- tetragonal TaRu: r2SCAN unit cell dimension a 3.049 Å, c lattice constant 3.397 Å, density ρ 14.83 g/cm³, average nearest-neighbour interatomic distance 2.744 Å, shortest center-to-vertex distance in the Ru coordination polyhedron 2.744 Å, d<sub>max</sub> from Ru to its first coordination shell 3.397 Å [lab value: a = 3.155, c = 3.206 Å (diffraction), density = 14.83 g/cm³ (L1_0)]
- La<sub>2</sub>NiSb (Pnma, #62), -1% uniaxial deformation along [001]: r2SCAN d<sub>max</sub> from La to its first coordination shell 3.003 Å, mean transverse normal strain 0.288 %